compound  symmetry  system  method  remark  result  experiment
Ni  -  -  RPBE  -  volume 11.2 Å³/atom  volume 10.94 Å³/atom (293 K, diffraction)
Cu6Ni2Pt3Co  Pmm2  +1.2% biaxial strain parallel to (100)  PET-OMat-S (machine-learned potential)  -  energy relative to the unstrained cell 3.152 meV/atom; mean in-plane stress, positive in tension 3.339 GPa  -
ordered In1.5Al0.5O3  Cm  -  DFT-PBEsol  -  mean electron mass 0.17 m_e  -
Pt6FeMn  P4/mmm  (001) biaxial strain, ε_∥ = +3%, ε_⊥ = 0  DFT-PBE  -  density of states within about 0.2 eV of the Fermi level 0.864 states/eV per atom; spin polarisation near the Fermi level 3.10 %; largest spin moment on one atom 3.919 μB; energy relative to the unstrained cell 36.35 meV/atom; mean in-plane stress, positive in tension 12.01 GPa  -
2H-MoTe2  P63/mmc  +1.5% biaxial strain parallel to (0001)  rev-vdW-DF2  -  lowest optical phonon at the zone centre (negative if imaginary) 25.64 cm⁻¹  -
cubic perovskite HfCaO3  Pm-3m  -  DFT-PBEsol  -  mean electron mass 0.50 m_e  -
MgI2  -  sheet, -1.6% uniaxial strain in its plane, at right angles to a shortest lattice vector  MACE-MPA-0 (machine-learned potential)  -  lowest optical phonon at the zone centre (negative if imaginary) 58.77 cm⁻¹  -
rhombohedral WS2  -  -  DFT (LDA)  -  hole mass (harmonic mean over directions) 0.637 m_e  WS2 (single layer, P63/mmc): hole mass 0.39 m_e (monolayer, film, 300 K, parabolic fit of ARPES bands)
Zr3Si3N8  R3  -  DFT-PBEsol  -  hole mass (harmonic mean over directions) 1.492 m_e  -
orthorhombic perovskite MgGeO3  -  -  mBJ  -  theoretical band gap 4.67 eV  MgGeO3 (Pbca): optical gap 5.68 eV (polycrystal, 295 K, diffuse reflectance)
Fe4N  Pm-3m  magnetic ordering: ferromagnetic  PW91  doubtful  energy of formation -0.06 eV/atom  Fe4N (Pm-3m): formation enthalpy -2.55 kcal/mol, or -0.0221 eV/atom (298 K)
KAs4O6I  P6/mmm  +1.5% biaxial strain parallel to (0001)  DFT-PBEsol  -  volume 18.9 Å³/atom  unstrained KAs4O6I (P6/mmm): volume 18.45 Å³/atom (diffraction)
Fe3GeO5  Pmn21  -  DFT (r2SCAN)  -  largest spin moment on one atom 3.600 μB  -
InGa3Se4  P3m1  -  PBE+D3(BJ)  -  bulk modulus 30 GPa  -
InP  -  -1% biaxial strain parallel to (001)  hybrid DFT (HSE06)  -  theoretical smallest direct gap 1.355 eV  unstrained InP (zincblende, F-43m): band gap 1.34 eV (298 K, direct)
HfZr7N8  C2/m  -0.75% biaxial strain in the (001) plane  DFT-PBEsol  -  lattice constant a 11.04 Å; lattice constant b 6.384 Å; lattice constant c 5.600 Å; density 8.277 g/cm³; mean distance to the nearest neighbour 2.252 Å; shortest distance from Zr to its first shell of neighbours 2.265 Å  -
KLaSiS4  P21/m  -1% uniaxial strain along [100]  DFT-PBEsol  -  energy relative to the unstrained cell 0.318 meV/atom; uniaxial stress, positive in tension -0.357 GPa  -
ZrSi2  I4/mmm  -  DFT-PBE  -  density of states within about 0.2 eV of the Fermi level 0.806 states/eV per atom; mean Fermi velocity 4.573 10⁵ m/s  -
Sn6S5Se  Amm2  external pressure of 0.5 GPa  hybrid DFT (HSE06)  -  theoretical band gap 0.33 eV  -
2H-InCuO2  P63/mmc  -3.6% biaxial strain parallel to (0001)  PBE0  -  theoretical band gap 2.50 eV  -
L21 Ni2MnSi  -  -  DFT-PBEsol  -  largest spin moment on one atom 3.215 μB  -
Co5ScSm4Ge5  R3m  -  DFT-PBE  -  lattice constant a 4.079 Å; lattice constant c 62.97 Å  -
HfW5N6  P-6m2  -  DFT-PBEsol  -  density of states within about 0.4 eV of the Fermi level 0.493 states/eV per atom; shear modulus (Hill average) 139.1 GPa; Young's modulus (Hill average) 370.5 GPa; elastic constant C11 607.7 GPa; elastic constant C12 250.0 GPa; elastic constant C13 259.4 GPa  -
TiSiO4  Pmma  +2.25% biaxial strain parallel to (001)  vdW-DF-cx  -  mean electron mass 1.30 m_e  -
Ga2InP3  P3m1  constrained to the InGa2As3 lattice  DFT-PBE  -  mean distance to the nearest neighbour 2.509 Å; mean distance from the P site to its 4 nearest neighbours 2.557 Å  -
ordered Rb0.5K0.5MgF3  P4/mmm  -2.4% biaxial strain parallel to (001)  DFT-PBE  -  energy relative to the unstrained cell 7.289 meV/atom; mean in-plane stress, positive in tension -3.571 GPa  -
TiPd2Cd  P4/mmm  -  MACE-MPA-0 (machine-learned potential)  -  elastic constant C44 54.12 GPa; Poisson's ratio (Hill average) 0.360  -
NaBaTiBiO6  F-43m  on the lattice of NaBaZrBiO6  DFT-PBEsol  -  mean distance to the nearest neighbour 2.205 Å; mean distance from the Ti site to its 6 nearest neighbours 2.001 Å  -
hexagonal-diamond Ge  P63/mmc  +2.4% biaxial strain in the (0001) plane  DFT-PBEsol  -  energy relative to the unstrained cell 12.74 meV/atom; mean in-plane stress, positive in tension 3.623 GPa  -
NiPtFeMn  Pmmm  uniaxial strain ∥ [100]: +3%, transverse dimensions constant  DFT-PBE  -  net moment 1.81 μB/atom  -
VBiSe4  P-6m2  -  r2SCAN+rVV10  -  density of states within about 0.2 eV of the Fermi level 0.444 states/eV per atom; spin polarisation near the Fermi level 23.40 %; largest spin moment on one atom 1.270 μB  -
Ta2NbPO10  Amm2  on the lattice of Ta2NbVO10  PBE0  -  theoretical band gap 5.17 eV  -